Simulation summary

Calculations on skutterudite CeRu4P12 (on the r2SCAN structure) with PBE0 yield a computed least direct gap of 0.85 eV. In the lab, it shows an optical gap of 0.2 eV (filled skutterudite, optical).
Calculations on AlN with r²SCANh yield a volume of 10.3 Å³/atom. In experiments on AlN (P63mc), the volume is 10.43 Å³/atom (diffraction).